DFT results

Q: What does r2SCAN give for trigonal Ga2Co3Ti (P-3m1)?
A: The shortest Co–Ga bond length is 2.48 angstrom and the shortest Ti–Co bond length is 2.50 angstrom.

Task: estimate the r²SCAN+rVV10 result for monoclinic CaTlGeCl5 (C2/c).
Answer: Cl 3p electron count per atom (filled states) 5.5 and VBM-referenced center of mass of the occupied Cl 3p partial DOS -2.36 eV

Q: What does r²SCAN+rVV10 give for monoclinic Al2PtBr8 (C2/m)?
A: The electron m* (∥ b) is 2.6 m_e and the me* at 8° from [101] is 13 m_e.

As measured, AlP (F-43m) has a band gap of 2.43 eV.
Task: estimate the HSE06 result for wurtzite AlP (P63mc).
Answer: calculated E_gap 2.67 eV

Task: estimate the r²SCAN+rVV10 result for tetragonal Sr5As2OS (P4/mmm).
Answer: K/μ 1.48, longitudinal elastic wave velocity (vl) 4.79 km/s, transverse sound velocity 2.86 km/s, average acoustic velocity 3.16 km/s, TD 310 K and glass limit of κ_lat 0.64 W/(m K)

Q: What does r²SCAN+rVV10 give for monoclinic C7H5ONS (P2_1)?
A: The K/μ is 2.95, the longitudinal elastic wave velocity (vl) is 3.37 km/s, the transverse sound velocity is 1.63 km/s, the average acoustic velocity is 1.83 km/s, the TD is 248 K and the glass limit of κ_lat is 0.77 W/(m K).

Measurements on Cr2S3 (R-3) find a band gap of 0.98 eV (powder, UV-Vis absorption).
Task: estimate the GW (G0W0 from r²SCAN) result for rhombohedral Cr2S3 (R-3).
Answer: calculated direct band gap 1.71 eV, calculated E_gap with SO coupling 1.43 eV, absolute energy difference between the majority- and minority-spin VBMs 0.09 eV, abs(E_CBM↑ − E_CBM↓) 0.42 eV, QP renormalization factor Z_VBM 0.70 and Z factor at the conduction band edge 0.68

Task: estimate the r²SCAN+U shifted to the HSE06 gap result for LaY3Cr4O12 (Pm).
Answer: refractive index at 589 nm for light polarized along b 2.14, refractive index for 589 nm light polarised at an angle of 8° to the a-axis 2.16 and principal refractive index at 589 nm (axis nearly normal to the ab plane) 2.17

Q: What does r2SCAN give for monoclinic Ag4Sr3Si2 (C2/m)?
A: The Ag 4d electron count per atom (filled states) is 9.8, the band center ε_4d − EF of occupied Ag states is -4.94 eV, the Si 3p electron count per atom (filled states) is 3.8 and the band center ε_3p − EF of occupied Si states is -1.67 eV.

Q: What does r2SCAN give for Sc4NiGa (C2/c)?
A: The mean atoms-in-molecules (AIM) basin volume for Sc is 15.2 Å3, the mean atoms-in-molecules (AIM) basin volume for Ni is 25.9 Å3 and the mean atoms-in-molecules (AIM) basin volume for Ga is 36.7 Å3.

Q: What does r2SCAN give for tetragonal GaCr4 (I4/m)?
A: The E_form is -0.06 eV atom⁻¹.

Q: What does r2SCAN give for KPO3 (P21/c)?
A: The hole effective mass at 5 degrees from the crystallographic c direction is 22 m_e and the m*h,b is 49 m_e.